crystal	symmetry	case	functional	remark	result	experiment
LiCoAl2	Fm-3m	-	PW91	-	density of states within about 0.2 eV of the Fermi level 0.557 states/eV per atom; mean Fermi velocity 5.192 10⁵ m/s	-
tetragonal La2VCrO6	P4/mmm	-	r²SCAN	-	density of states within about 0.2 eV of the Fermi level 0.230 states/eV per atom; spin polarisation near the Fermi level 100 %; largest spin moment on one atom 2.734 μB	-
trigonal WHfSTe3	P3m1	-	rev-vdW-DF2	-	density of states within about 0.2 eV of the Fermi level 0.353 states/eV per atom	-
orthorhombic FePtNi6	Pmm2	-1% biaxial strain parallel to (001)	GGA-PBEsol	-	density of states within about 0.2 eV of the Fermi level 1.288 states/eV per atom; spin polarisation near the Fermi level -72.17 %; largest spin moment on one atom 2.971 μB	-
rhombohedral Co3NiAl4	R3	-	r2SCAN+rVV10	-	density of states within about 0.2 eV of the Fermi level 0.708 states/eV per atom	-
TiNbCN	P4/mmm	-	r²SCAN	-	density of states within about 0.2 eV of the Fermi level 0.356 states/eV per atom; mean Fermi velocity 7.819 10⁵ m/s	-
cubic TiNbRu2	Fm-3m	-	DFT-LDA	doubtful	density of states within about 0.2 eV of the Fermi level 0.816 states/eV per atom	-
cubic perovskite CaNbO3	Pm-3m	-	DFT-LDA	-	density of states within about 0.2 eV of the Fermi level 0.234 states/eV per atom	-
hexagonal ScAl2P3	P-6m2	-	MS2	-	density of states within about 0.2 eV of the Fermi level 0.145 states/eV per atom	-
ZrTaV2Si4	Pmmm	-	GGA-PBEsol	-	density of states within about 0.2 eV of the Fermi level 0.618 states/eV per atom	-
trigonal WMoCSi	P3m1	-1% biaxial strain parallel to (0001)	GGA-PBEsol	-	density of states within about 0.2 eV of the Fermi level 0.376 states/eV per atom; mean Fermi velocity 4.300 10⁵ m/s; energy relative to the unstrained cell 4.407 meV/atom; mean in-plane stress, positive in tension -5.196 GPa	-
hexagonal Co4PtGe	P-6m2	with the lattice vectors of Co4NiGe	LAK	-	density of states within about 0.2 eV of the Fermi level 0.804 states/eV per atom; spin polarisation near the Fermi level -67.16 %; largest spin moment on one atom 1.951 μB	-
tetragonal PtNi3AuZn3	P-4m2	biaxially strained by +1.6% in the (100) plane, cell otherwise fixed	GGA-PBE	doubtful: the average over energy may be far from the value at the Fermi level itself, and can even change the other way	density of states within about 0.2 eV of the Fermi level 0.689 states/eV per atom	-
cubic BaNbO3	-	-	GGA-PBEsol	-	density of states within about 0.2 eV of the Fermi level 0.240 states/eV per atom; shear modulus (Hill average) 96.27 GPa; Young's modulus (Hill average) 246.6 GPa; elastic constant C11 353.8 GPa; elastic constant C12 104.2 GPa; elastic constant C44 80.85 GPa	-
tetragonal cobalt metal (Co)	I4/mmm	-	DFT-LDA	-	density of states within about 0.2 eV of the Fermi level 1.406 states/eV per atom; mean Fermi velocity 3.162 10⁵ m/s; spin polarisation near the Fermi level -76.66 %; largest spin moment on one atom 1.633 μB	Co (P63/mmc): ordered moment 1.71 μB (powder, for Co)
TiAl2	Cmmm	-	DFT-LDA	-	density of states within about 0.2 eV of the Fermi level 0.433 states/eV per atom	-
Cu5Co3	P-6m2	at 12 GPa	AM05	-	density of states within about 0.2 eV of the Fermi level 1.279 states/eV per atom; spin polarisation near the Fermi level -76.37 %; largest spin moment on one atom 1.559 μB	-
theta-dinickel silicide	P63/mmc	under 10 GPa	vdW-DF-cx	-	density of states within about 0.2 eV of the Fermi level 0.550 states/eV per atom	-
alpha-diplatinum silicide	-	+3.6% biaxial strain parallel to (110)	vdW-DF	-	density of states within about 0.2 eV of the Fermi level 0.298 states/eV per atom; mean Fermi velocity 9.459 10⁵ m/s; energy relative to the unstrained cell 45.32 meV/atom; mean in-plane stress, positive in tension 11.07 GPa	-
trigonal Ga2B2N3P	P3m1	-	PBE+D3(BJ)	-	density of states within about 0.2 eV of the Fermi level 0.226 states/eV per atom	-
tetragonal Nb6PtPd	P4/mmm	+0.5% biaxial strain parallel to (110)	GGA-PBE	-	density of states within about 0.2 eV of the Fermi level 1.037 states/eV per atom; energy relative to the unstrained cell 0.523 meV/atom; mean in-plane stress, positive in tension 1.351 GPa	-
rhombohedral ordered Cd0.5Zn0.5Te	R-3m	-	DFT-LDA	-	density of states within about 0.2 eV of the Fermi level 0.469 states/eV per atom; mean Fermi velocity 6.049 10⁵ m/s	-
MgCu2-type CaAl2	-	under 1 GPa	r²SCAN	-	density of states within about 0.2 eV of the Fermi level 0.423 states/eV per atom	-
rhombohedral NiAgCu2	R-3m	-	rSCAN	-	density of states within about 0.2 eV of the Fermi level 0.478 states/eV per atom; mean Fermi velocity 6.115 10⁵ m/s; spin polarisation near the Fermi level -26.45 %; largest spin moment on one atom 0.337 μB	-
Zr2SiGe	Pmn21	-	PBE+rVV10L	-	density of states within about 0.2 eV of the Fermi level 0.241 states/eV per atom	-
rhombohedral Pt2Hg3Sn	R3m	with the lattice vectors of Pt2In3Sn	optB88-vdW	-	density of states within about 0.2 eV of the Fermi level 0.463 states/eV per atom	-
cubic Sc2PtGa	Fm-3m	-	DFT-LDA	-	density of states within about 0.2 eV of the Fermi level 0.626 states/eV per atom; mean Fermi velocity 4.457 10⁵ m/s	-
CsCl-type LaZn	Pm-3m	-	AM05	-	density of states within about 0.2 eV of the Fermi level 1.052 states/eV per atom; mean Fermi velocity 3.896 10⁵ m/s	-
gamma-zirconium monohydride	P42/mmc	under 12 GPa	r²SCAN	-	density of states within about 0.2 eV of the Fermi level 0.439 states/eV per atom; mean Fermi velocity 4.269 10⁵ m/s	-
trigonal TaWMoS6	P3m1	-	r2SCAN+D3(BJ)	-	density of states within about 0.2 eV of the Fermi level 0.254 states/eV per atom	-
BaCaRu2O6	I-42m	-	r²SCAN	-	density of states within about 0.2 eV of the Fermi level 0.279 states/eV per atom; spin polarisation near the Fermi level -92.01 %; largest spin moment on one atom 1.406 μB	-
tetragonal PbCr2SnO6	P4mm	-	DFT-LDA	-	density of states within about 0.2 eV of the Fermi level 0.392 states/eV per atom; spin polarisation near the Fermi level 99.94 %; largest spin moment on one atom 1.983 μB	-